Zr2InN MAX phase, +0.8% equibiaxial strain in (0001)
functional: HISS
cell volume per atom: 17.4 Å3/atom

CsSnSb (No. 186)
functional: TPSS
cell volume per atom: 42.4 Å3/atom

In2Ga3Sb5 (Cm)
functional: PET-OMat-S (machine-learned potential)
cell volume per atom: 32.5 Å3/atom

Zr2Nb2Cr6CoNi (No. 10)
functional: r2SCAN
cell volume per atom: 14.0 Å3/atom

HfVSb (No. 139)
functional: r2SCAN
cell volume per atom: 19.2 Å3/atom

C26H12Br4FeO2S12 (C2/c), -1% biaxial strain in the (001) plane
functional: r2SCAN+D3(BJ)
cell volume per atom: 14.9 Å3/atom
experiment: unstrained C26H12Br4FeO2S12 (C2/c): volume = 15.47 Å³/atom (296 K, diffraction)

delafossite LaCuO2 (No. 166), +0.8% equibiaxial strain in (10-10)
functional: HSE06
cell volume per atom: 18.2 Å3/atom
experiment: unstrained LaCuO2 (R-3m): volume = 18.10 Å³/atom (diffraction)

Pd4NiCuGa2 (No. 123)
functional: HSEsol
cell volume per atom: 13.2 Å3/atom

MnFe2Pd2Ni7 (Pmm2), +1.5% biaxial strain in the (001) plane
functional: MACE-MPA-0 (machine-learned potential)
cell volume per atom: 12.3 Å3/atom

Zr6CrSb2 (P-62m), -1% uniaxial strain along [1-100]
functional: r2SCAN
cell volume per atom: 21.5 Å3/atom

NaCl-type YbAs
functional: LDA
cell volume per atom: 22.2 Å3/atom
experiment: volume = 23.12 Å³/atom (diffraction)

CoPtCu5 (No. 160), +2.4% equibiaxial strain in (0001)
functional: EAM (force field)
cell volume per atom: 12.4 Å3/atom

Zr4CuZnGa2 (R-3m)
functional: PBEsol
cell volume per atom: 17.8 Å3/atom

BaZn2Bi2 (No. 139)
functional: BEEF-vdW
cell volume per atom: 30.1 Å3/atom

C15 HfW2 (No. 227)
functional: r2SCAN-L
cell volume per atom: 18.3 Å3/atom
experiment: volume = 18.23 Å³/atom (diffraction)

SnGe6Se3Te4 (No. 160), +1.5% equibiaxial strain in (0001)
functional: r2SCAN+rVV10
cell volume per atom: 26.2 Å3/atom

Sc2Si4O11 (No. 2)
functional: rev-vdW-DF2
cell volume per atom: 14.6 Å3/atom

ZrRhGa (Pnma)
functional: HSE06
cell volume per atom: 16.9 Å3/atom

Ru2BC (No. 187)
functional: SevenNet-l3i5 (machine-learned potential)
cell volume per atom: 10.3 Å3/atom

TaRuNiSi3 (No. 160)
functional: r2SCAN
cell volume per atom: 15.1 Å3/atom

Mn (No. 194), at p = 15 GPa
functional: PBEsol
cell volume per atom: 10.0 Å3/atom
experiment: Mn (I-43m) at ambient pressure: volume = 12.21 Å³/atom (298 K, diffraction)

SrTiNiAs2 (No. 119)
functional: PBEsol
cell volume per atom: 19.6 Å3/atom

Y2ScGaN4 (No. 25)
functional: PBEsol
cell volume per atom: 12.4 Å3/atom

ordered Cs0.5K2.5Sb (No. 156)
functional: LDA
cell volume per atom: 40.2 Å3/atom